{"formula": "Ni2Rh3", "sg": "C2/m", "xc": "r²SCAN + SOC", "Ni orbital magnetic moment (spin quantization axis along [3 0 −2]) [μ_B]": 0.067}
{"formula": "Sm2(CN2)3", "sg": "C2/m, No. 12", "case": "temp. 600 K", "xc": "r²SCAN", "κ_L along a [W m-1 K-1]": 3.0, "lattice thermal conductivity κ_l in the b direction [W m-1 K-1]": 3.6, "κ_L,c [W m-1 K-1]": 6.2}
{"formula": "B4 ZnO", "case": "geometry optimized with r2SCAN", "xc": "G0W0 from HSE06", "theoretical VBM–CBM gap [eV]": 3.8, "experiment": "band gap = 3.4 eV"}
{"formula": "vaterite-type YBO3", "sg": "C2/c, No. 15", "case": "holes in the valence band", "xc": "r²SCAN + SOC", "maximum power factor divided by relaxation time at 600 K [×10¹⁰ W/(m K² s)]": 25, "maximum power factor divided by relaxation time at 900 K [×10¹⁰ W/(m K² s)]": 27}
{"formula": "NaTeCl6", "sg": "C2/m, No. 12", "xc": "HSE06", "theoretical lowest direct bandgap [eV]": 0.97, "theoretical band gap with SOC [eV]": 0.90}
{"formula": "CuTi2Se4 (copper titanium selenide)", "sg": "C2/m, No. 12", "xc": "r²SCAN", "Néel temperature [K]": 96}
{"formula": "Cs2OsF6 (cesium osmium fluoride)", "sg": "I4/mmm, No. 139", "xc": "r²SCAN", "magnitude of the Os quadrupole coupling constant [MHz]": 784, "highest Os NQR frequency [MHz]": 392}
{"formula": "TaN on GaAs (110)", "xc": "r²SCAN", "specific interfacial energy [J/m²]": 1.10}
{"formula": "Ca2AuN (calcium gold nitride)", "sg": "Cmcm, No. 63", "case": "holes in the valence band", "xc": "r²SCAN + SOC", "remark": "The undoped crystal's own electrons and holes change the coefficient by 10 μV/K or more up to 10²⁰ per cm³ at 300 K, up to 10²⁰ at 600 K and up to 10²¹ at 900 K, and the second set's often at heavier doping and lower temperature too. Those values, of which some even have their sign reversed, hang on the overlap, and on giving electrons and holes the same relaxation time. r2SCAN can close a real gap. HSE06 gives these bands no gap", "Seebeck coefficient (1e+18 cm⁻³ doping, 600 K) [μV/K]": 2}
{"formula": "Y3Mg3Pt2Cu intermetallic", "sg": "P-62m, No. 189", "xc": "r²SCAN", "energy of the lowest plasmon mode [eV]": 12.18}
{"formula": "RbYHgI6", "sg": "P312", "xc": "r²SCAN+rVV10", "electric field gradient (EFG) V_zz at mercury nuclei [×10²¹ V/m²]": -1.59, "quadrupole asymmetry parameter for mercury": 0.00, "magnitude of the Hg quadrupole coupling constant [MHz]": 14.9, "highest Hg NQR frequency [MHz]": 7.43}
{"formula": "Cd(0001) on PdSi(111) (MnP structure)", "xc": "r²SCAN+rVV10", "interfacial work of adhesion (bounded above by 2γ of the metal) [J/m²]": 1.00}
{"formula": "NaVMo2O8 (sodium vanadium molybdenum oxide)", "sg": "C2/m, No. 12", "xc": "r²SCAN+U", "energy above the convex hull [meV/atom]": 22}
{"formula": "Ti2MoAu intermetallic", "sg": "P4/mmm, No. 123", "case": "197Au Mössbauer effect", "xc": "r²SCAN", "Au quadrupole splitting [mm/s]": -2.93, "electric field gradient (EFG) V_zz at gold nuclei [×10²¹ V/m²]": -27.6, "quadrupole asymmetry parameter for gold": 0.00}
{"formula": "Mg14NbBi intermetallic", "sg": "P-6m2, No. 187", "xc": "r²SCAN", "number of interstitial electrons per formula unit": 0.31}
{"formula": "Cu2CdSnTe2Se2", "sg": "Fmm2, No. 42", "xc": "r²SCAN+rVV10", "Cu root mean square displacement (1D RMSD) at 0 K [Å]": 0.055, "Cd root mean square displacement (1D RMSD) at 0 K [Å]": 0.047, "Sn root mean square displacement (1D RMSD) at 0 K [Å]": 0.040, "Te root mean square displacement (1D RMSD) at 0 K [Å]": 0.041, "Se root mean square displacement (1D RMSD) at 0 K [Å]": 0.045}
{"formula": "Sr8N4F3", "sg": "C2/m, No. 12", "xc": "r²SCAN", "volume per atom [Å³/atom]": 20}
{"formula": "cubic SiGe (110)/tetragonal ZnSiAs2 (110) heterointerface", "xc": "HSE06", "remark": "not checked against measurements", "VBM of SiGe relative to ZnSiAs2 [eV]": 0.50, "CBM of SiGe relative to ZnSiAs2 [eV]": -0.16}
{"formula": "tetragonal Sr2MgMoO6", "case": "niobium substituting for molybdenum, growth conditions most conducive to defect formation", "xc": "r²SCAN with HSE06 band edges", "E_f(q = 0, E_F = E_VBM) [eV]": 1.29, "E_f(q = -1, E_F = E_VBM) [eV]": 2.23}
{"formula": "Ba2AuHfSe5 (barium gold hafnium selenide)", "sg": "Cmc2_1, No. 36", "case": "197Au Mössbauer effect", "xc": "r²SCAN+rVV10", "Au quadrupole splitting [mm/s]": -3.02, "electric field gradient (EFG) V_zz at gold nuclei [×10²¹ V/m²]": -26.0, "quadrupole asymmetry parameter for gold": 0.78}
{"formula": "TlHgBr2F", "sg": "P2_1/m, No. 11", "xc": "r²SCAN+rVV10", "electric field gradient (EFG) V_zz at mercury nuclei [×10²¹ V/m²]": -10.2, "quadrupole asymmetry parameter for mercury": 0.53, "magnitude of the Hg quadrupole coupling constant [MHz]": 95.6, "highest Hg NQR frequency [MHz]": 50.0}
{"formula": "AgAu(CN)4", "sg": "P2/c, No. 13", "case": "197Au Mössbauer effect", "xc": "r²SCAN", "Au quadrupole splitting [mm/s]": 6.77, "electric field gradient (EFG) V_zz at gold nuclei [×10²¹ V/m²]": 63.8, "quadrupole asymmetry parameter for gold": 0.02}
{"formula": "VCr4Ir5 intermetallic", "sg": "P4/mmm, No. 123", "xc": "r²SCAN + SOC", "orbital contribution to the V magnetic moment with spins oriented along the c axis [μ_B]": -0.021}
{"formula": "chalcopyrite AgInS2", "sg": "I-42d, No. 122", "case": "geometry optimized with r2SCAN", "xc": "G0W0 from r²SCAN, plus r²SCAN's shift by spin-orbit coupling", "theoretical VBM–CBM gap [eV]": 1.7, "experiment": "band gap = 1.9 eV (chalcopyrite, direct, at unspecified low temperature, electroreflectance)"}
{"formula": "Zr2MnRu5Si2 (zirconium manganese ruthenium silicide)", "sg": "P4/mbm, No. 127", "xc": "r²SCAN + SOC", "magnetocrystalline anisotropy constant [MJ/m³]": 0.17, "magnetocrystalline anisotropy (MCA) [meV per magnetic atom]": 0.16}
{"formula": "Ni5IrZn6", "sg": "Cmmm", "case": "193Ir Mössbauer spectrum", "xc": "r²SCAN", "Ir quadrupole splitting [mm/s]": 0.22, "electric field gradient (EFG) V_zz at iridium nuclei [×10²¹ V/m²]": 1.37, "quadrupole asymmetry parameter for iridium": 0.52}
{"formula": "ThFeAsN", "sg": "P4/nmm", "xc": "r²SCAN", "rms thermal displacement of Th atoms parallel to c at 298 K [Å]": 0.070}
{"formula": "Ru2FeGa intermetallic", "sg": "P4/mmm, No. 123", "xc": "r²SCAN + SOC", "Fe orbital moment for magnetization along the a axis [μ_B]": 0.056}
{"formula": "Mn2IrTe6 (manganese iridium telluride)", "sg": "P-31m, No. 162", "xc": "r²SCAN+rVV10", "magnitude of the Ir quadrupole coupling constant [MHz]": 72.9, "highest Ir NQR frequency [MHz]": 36.4}
{"formula": "KAuS2 (potassium gold sulfide)", "sg": "P4/mbm, No. 127", "xc": "r²SCAN+rVV10", "magnitude of the Au quadrupole coupling constant [MHz]": 307, "highest Au NQR frequency [MHz]": 159}
{"formula": "Zr3MnRu2", "sg": "P4/mmm", "xc": "r²SCAN", "remark": "With all its spins parallel, the crystal lies 8.0 meV per spin above this order in r2SCAN, which is far less than in the model. So its spins don't follow the model, and none of these values can be relied on", "Néel temperature [K]": 1090, "T_MFA [K]": 1500, "paramagnetic Curie temperature θ_p [K]": 1310, "width of the magnon spectrum [meV]": 688, "fastest spin-wave speed [km s⁻¹]": 53, "magnon velocity (minimum) [km s⁻¹]": 40}
{"formula": "Fe4Ir", "sg": "I4/m", "case": "193Ir Mössbauer spectrum", "xc": "r²SCAN", "Ir quadrupole splitting [mm/s]": 0.45, "electric field gradient (EFG) V_zz at iridium nuclei [×10²¹ V/m²]": 2.90, "quadrupole asymmetry parameter for iridium": 0.00}